Computed values

According to MACE-MPA-0+D3(BJ) (machine-learned potential), Hf2N2ClBr (R3m) has a ΔH_f of -2.01 eV atom⁻¹.
According to HSE06, ScInAlN3 (P3m1) has a calculated max. energy gap near E_F of 2.900 eV and a calculated energy of the lowest unoccupied state relative to the highest occupied state of 2.900 eV.
According to PBE0@PBE, HfNbNO3 (P21) has a calculated E_g of 4.81 eV.
At the PBE0+D3(BJ) level, ZnSnO3 (C2/m) shows a calculated minimum direct energy gap of 3.964 eV. Measurements on ZnSnO3 (R-3) find an optical gap of 3.7 eV (at an unstated temperature, by optical absorption).
At the PET-OMat-S (machine-learned potential) level, ordered Sn0.6Ge0.4 (Cm) shows a volume of 31.4 A^3/atom.
At the HSE06@PBE level, the (100) surface of HgZn2SeTe2 (Imm2) (4.3 Å film) shows a calculated E_g of 2.39 eV.
At the PBE level, the (010) surface of BaSrZn2O2S2 (Amm2) (9.6 Å film) (remark: doubtful: it includes the strain energy of another functional's geometry) shows a surface formation energy of 0.86 J m-2.
According to LDA (VWN), a freestanding sheet of MoPI (P63mc) (3 layers) has a density of states within about 0.2 eV of the Fermi energy of 0.398 states/eV per atom.
According to PET-OMAD-S (machine-learned potential), In2Ga2AlP5 (R3m) has a single-crystal elastic constant C44 of 31.51 GPa, a Poisson's ratio (Hill) of 0.285, an estimated Vickers hardness (empirical correlation) of 5.490 GPa, a longitudinal sound velocity v_l (polycrystalline) of 5.426 km s⁻¹, a speed of sound (shear waves, polycrystal) of 2.975 km s⁻¹ and a Debye temperature from elastic wave velocities of 351.0 K.
At the r2SCAN level, Si_P in In2AlPAs2 (Cm) (25% Si) shows a calculated max. energy gap near E_F of 0.744 eV and a calculated energy of the lowest unoccupied state relative to the highest occupied state of 0.000 eV.
According to PBEsol, the (11-20) face of Ga2AlN3 (P3m1) (7.9 Å film) has a surface formation energy of 2.09 J m-2.
At the PBEsol level, Zn8S6SeTe (Cm) shows a volume of 20.6 A^3/atom.
At the optB88-vdW level, the (11-20) surface of InAlO3 (R3c) (5.2 Å film) shows a calculated minimum direct energy gap of 1.669 eV.
According to r2SCAN, the (100) face of alpha-Nb2C (Pnma) (21.7 Å film) has a mean nearest-neighbor separation of 2.163 Å, a geometric slab thickness excluding atomic radii of 20.51 Å and a shortest interatomic distance of 2.086 Å.
At the PBE level, Fe_Pd in PdNiGe (P4/nmm) (25% Fe) shows a length of lattice vector a of 3.624 Å, a c-axis lattice parameter of 6.248 Å, a mean distance between the dopant and its 13 nearest neighbours of 2.839 Å and a change in cell volume per atom of -1.643 %.
According to PBEsol, Cl_S in ordered CdS0.5Se0.5 (P3m1) (25% Cl) has a calculated max. energy gap near E_F of 0.520 eV and a calculated energy of the lowest unoccupied state relative to the highest occupied state of 0.000 eV.
According to PBE, Zr2AlP (Pmn21) has a ΔH_f of -0.92 eV atom⁻¹.
According to PBE+D3(BJ), the (11-20) surface of AlGaAs2 (P3m1) (4.0 Å film) has an EA of 3.55 eV.
At the PBEsol level, BaSr3Sn4O12 (Im-3m) shows a density ρ of 6.515 g/cm³, a mean nearest-neighbor separation of 2.207 Å, a length of lattice vector a of 8.163 Å, an average distance d_avg from Ba to the 12 nearest atoms of 2.915 Å and an average distance d_avg from Sr to the 12 nearest atoms of 2.876 Å.
According to PBEsol, the (001) face of Ti3CN2 (Immm) (4.5 Å film) has a mean nearest-neighbor separation of 2.065 Å, a geometric slab thickness excluding atomic radii of 2.943 Å and a shortest interatomic distance of 2.032 Å.
At the PBEsol level, CuO (P42/mmc) shows a density of states within about 0.2 eV of the Fermi energy of 0.546 states/eV per atom and a mean magnitude of the group velocity on the Fermi surface of 3.062 10⁵ m/s.
At the LDA level, the (11-20) face of TiTa3C3 (R3m) (6.1 Å film) shows a mean nearest-neighbor separation of 2.036 Å, a geometric slab thickness excluding atomic radii of 4.582 Å and a shortest interatomic distance of 1.998 Å.
At the HSE06@PBE level, InGaAl2O6 (R3) shows a calculated max. energy gap near E_F of 4.825 eV and a calculated energy of the lowest unoccupied state relative to the highest occupied state of 4.825 eV.
At the LDA level, Ge_Sb[0] (site 1 of 2) in GeSb2S4 (R3m) (28-atom cell, from the pure elements) (remark: doubtful: it includes the strain energy of another functional's geometry) shows an energy of formation of 0.01 eV.
According to PBE, the (100) face of In2GaSb3 (I-4m2) (4.6 Å film) has a surface formation energy of 0.31 J m-2.
According to optB86b-vdW, Nb2WMo2 (R-3m) has a density of states within about 0.2 eV of the Fermi energy of 0.529 states/eV per atom.
According to HSE06, the (110) surface of LiH (Fm-3m) (5.7 Å film) has an EA of 0.88 eV.
According to HSE06, the (110) face of TiSnS4 (Imma) (12.5 Å film) has an EA of 5.33 eV.
At the RPBE level, the (11-20) surface of Mg2HgZnTe4 (R3m) (6.9 Å film) shows an EA of 3.35 eV.
According to PBEsol, L11 NiCu has a volume of 10.7 A^3/atom.
According to HSE06@PBE, the (110) face of cubic GaP (3.8 Å film) has a calculated E_g of 2.56 eV. As measured, bulk GaP (sphalerite, F-43m) has a band gap of 2.24 eV (298 K).
According to PBEsol, B_i[0] in FeSi-type CoSi (32-atom cell, Co-rich) (remark: doubtful: it includes the strain energy of another functional's geometry) has an energy of formation of 2.94 eV.